Computed values

Formula & Symmetry & Case & Functional & Result & measured \\
\hline
spinel cadmium indium selenide & - & - & SCAN & computed min. direct gap 0.813 eV & CdIn2Se4 (β): smallest direct gap 1.49 eV (300 K, unpolarized, absorption) \\
CaSnO2 & P4mm & - & GLLB-SC & computed min. direct gap 3.195 eV & - \\
A-type lutetium oxide & P-3m1 & -0.75% (0001) biaxial strain & PET-OMat-S (machine-learned potential) & volume 12.6 Å^3/atom & unstrained Lu2O3 (I213): volume 13.94 Å³/atom (diffraction) \\
zinc blende indium nitride & - & - & DFT-LDA & volume 15.0 Å^3/atom & InN (P63mc): volume 15.39 Å³/atom (diffraction) \\
GeSb2S4 & R3m & at 3 GPa & r2SCAN+rVV10 & volume 21.7 Å^3/atom & - \\
zinc blende Si0.5Ge0.5 & - & -1.5% (001) biaxial strain & GW (G₀W₀@PBE) & computed min. direct gap 2.602 eV & - \\
ordered W0.5Mo0.5Se1.5Te0.5 & - & atomically thin sheet, uniaxial strain of +1.5% in the sheet plane, transverse to the shortest primitive vector, no Poisson relaxation & GGA-PBE & ⟨dNN⟩ 2.579 angstrom; thickness t measured between outermost atomic centres 3.538 angstrom; minimum first-shell coordination distance d_min of Te 2.717 angstrom; maximum distance from Te to its first-shell neighbors 2.737 angstrom & - \\
half-Heusler titanium nickel tin & - & +0.75% (001) biaxial strain & rev-vdW-DF2 & E_strain 1.474 meV atom⁻¹; average in-plane stress (tensile positive) 1.768 GPa & - \\
GdCdBi2 & P6/mmm & - & PBE+U & cell length a 13.83 angstrom; lattice parameter c 4.443 angstrom & - \\
rock salt scandium monosulfide & - & - & GGA-PBE & volume 17.8 Å^3/atom & volume 17.23 Å³/atom (diffraction) \\
ordered Hf0.5Zr0.5Si0.5Ge0.5O4 & I-4m2 & +3.6% (001) biaxial strain & PBE+rVV10L & computed min. direct gap 4.521 eV & - \\
Nb2O5 (niobium pentoxide) & P2/m & - & r²SCAN & minimum first-shell coordination distance d_min of O 1.900 angstrom; maximum distance from O to its first-shell neighbors 2.228 angstrom & - \\